Calculated properties

Calculations on a neutral H interstitial in Na₂CaSnBr₆ in No. 146 (supercell size: 30 atoms) with SCAN+rVV10 yield a net spin moment of the cell of 1 μB and a largest spin moment on one atom of 0.282 μB. Calculations on a (0001)-oriented surface of Ti₂VMo₂ in No. 166 (slab thickness = 18.0 Å) with HSE06 yield a theoretical band gap of 0.0 eV. With MACE-MPA-0 (machine-learned potential), we obtain for Pt at the Rh position (11-fold site) in SrRh₆Sb₃As in No. 187 (site fraction 1/18) a substitution energy of 0.4 eV. Calculations on Co₂PdNi₄ in No. 166 with MACE-MPA-0 (machine-learned potential) yield an elastic constant C44 of 87.54 GPa, a Poisson's ratio (Hill average) of 0.295, a longitudinal speed of sound in a polycrystal of 5.984 km/s, a transverse speed of sound in a polycrystal of 3.226 km/s and an elastic Debye temperature of 472.4 K. With r2SCAN, we obtain for a neutral Ca monovacancy (13-fold site) in Ca₉Bi₃N₂ in No. 164 (supercell size: 28 atoms) a mean outward shift of the defect site's first shell of neighbours of 0.167 Å and a largest shift of a host atom of 0.298 Å. Calculations on Ti₂ZrMoSe₈ in No. 12 with rVV10 yield a density of states within about 0.4 eV of the Fermi level of 0.473 states/eV per atom, a shear modulus (Hill average) of 21.94 GPa, a Young's modulus (Hill average) of 54.57 GPa, a largest spin moment on one atom of 1.157 μB and a Poisson's ratio (Hill average) of 0.243. Calculations on a (112̄0)-oriented surface of PtSeTe in No. 156 (slab thickness = 7.9 Å) with r2SCAN+SOC yield a density of states within about 0.2 eV of the Fermi level of 0.606 states/eV per atom. Experimentally, BaS2 (C2/c) has a volume of 29.04 Å³/atom (diffraction). Calculations on barium disulfide in No. 15 with PBEsol yield a volume of 28 Å³ per atom. Calculations on BaCaZn in No. 12 with PBEsol yield an energy of formation of -0.1 eV per atom. With LDA, we obtain for a (001) film of HfTaSi (about 7 Å thick (on the ordered crystal's own axes)) a work function of 3.7 eV. With r2SCAN, we obtain for a neutral Sb monovacancy (next to 1 Au, 1 Co and 2 Sb) in Co₃AuSb₁₂ in No. 148 (32-site supercell, all Δμ = 0 relative to the elemental phases) a defect formation energy of 1.6 eV. With PBEsol, we obtain for a neutral Al monovacancy (site 2 of 2) in ScZr₁₂Al₃ in No. 123 (32-site supercell, all Δμ = 0 relative to the elemental phases) a defect formation energy of 3.5 eV. With HSE06, we obtain for a (101̄0)-oriented surface of TaNiGa in No. 189 (slab thickness = 16.3 Å) (remark: doubtful: it includes the strain energy of another functional's geometry) a surface energy of 2.8 J/m². Calculations on a neutral In-on-Cd antisite in CdIn2Se4 in I-42m (28-atom cell, from the pure elements) with HSE06 (remark: doubtful: it includes the strain energy of another functional's geometry) yield a defect formation energy of 1.1 eV. With r2SCAN, we obtain for a (110)-oriented surface of TiVRuSn in No. 216 (slab thickness = 11.1 Å) a mean distance to the nearest neighbour of 2.635 Å, a distance between the film's outermost nuclei of 9.427 Å and a shortest distance between two atoms of 2.477 Å. Calculations on a sheet of NbMoS₃Se with HSE06 yield a theoretical widest gap near the Fermi level of 1.196 eV. Calculations on LiLaRhSi₂ in No. 22 with r2SCAN yield an elastic Debye temperature of 392.1 K. With r2SCAN, we obtain for MgScZnIn in F-43m a density of states within about 0.2 eV of the Fermi level of 0.344 states/eV per atom and a mean Fermi velocity of 5.697 10⁵ m/s. Calculations on a (100)-oriented surface of UFe₂CSi in No. 63 (slab thickness = 3.7 Å) with r2SCAN (remark: doubtful) yield a density of states within about 0.2 eV of the Fermi level of 0.709 states/eV per atom, a spin polarisation near the Fermi level of 22.31 % and a largest spin moment on one atom of 1.499 μB. Calculations on Bi at the S position in 2H-niobium disulfide (site fraction 1/16) with HSE06 (remark: doubtful: the cells may differ in a second way, such as a distortion that only some of them made, so their differences needn't come from the stated change) yield a density of states within about 0.4 eV of the Fermi level of 0.409 states/eV per atom. With PBEsol, we obtain for a (11-20) film of In₄P₃Sb (~11 Å thick ({110} of the parent cubic lattice)) a lattice constant a of 7.384 Å, a lattice constant b of 14.21 Å, a mean distance to the nearest neighbour of 2.567 Å and a height between the outermost atoms of 9.839 Å. Calculations on a (010)-oriented surface of IrTe₅ in No. 12 (slab thickness = 6.1 Å) with r2SCAN+SOC yield a density of states within about 0.2 eV of the Fermi level of 0.543 states/eV per atom. With r2SCAN+D3(BJ), we obtain for Bi at the Se position (site 2 of 2) in Sn₂S₃Se in No. 156 (16.7% Bi-doped) a lattice constant a of 3.695 Å, a lattice constant c of 24.57 Å, a mean distance from the doped site to its 3 nearest neighbours of 2.928 Å and a change in volume per atom of 1.653 %. Calculations on a neutral Ne interstitial in Y₃Si₄ in No. 63 (supercell size: 28 atoms) with r2SCAN yield a largest shift of a host atom of 0.172 Å. With HSE06, we obtain for FeRhNi₂ in No. 123 (remark: doubtful: it includes the strain energy of another functional's geometry) an energy of formation of -0.3 eV per atom. With r2SCAN, we obtain for BaSn2O3 in Pca21 a theoretical widest gap near the Fermi level of 1.722 eV and a theoretical gap between filled and empty levels of 1.722 eV. With v2-sregTM, we obtain for Be at the Al position in copper aluminate in No. 141 (site fraction 1/8) a density of states within about 0.4 eV of the Fermi level of 0.394 states/eV per atom, a spin polarisation near the Fermi level of -87.45 %, a net spin moment of the cell of 4.991 μB and a largest spin moment on one atom of 0.749 μB. Calculations on a neutral O interstitial in carbon in No. 227 (54-site supercell, all Δμ = 0 relative to the elemental phases) with MACE-MPA-0 (machine-learned potential) yield a defect formation energy of 8.7 eV. Calculations on V substituting for Nb (site 2 of 3) in Nb5Ir4Zn in P4/mmm (1 in 20) with BEEF-vdW (remark: doubtful: it includes the strain energy of another functional's geometry) yield a substitution energy of 0.3 eV. With revTPSS, we obtain for S substituting for O (site 2 of 3) in BaWO4 in P21/m (1 in 16) (remark: doubtful: it includes the strain energy of another functional's geometry) a substitution energy of 2.5 eV. Calculations on a (101̄0)-oriented surface of SrNiCu₂ in No. 166 (slab thickness = 3.6 Å) with r2SCAN yield a work function of 4.1 eV. With PBEsol+D3(BJ)-ATM, we obtain for a (100) film of Cd₂HgTe₃ (film thickness ca. 14 Å, Miller–Bravais indices {11-20} in the underlying hexagonal lattice) an electron affinity of 4.1 eV.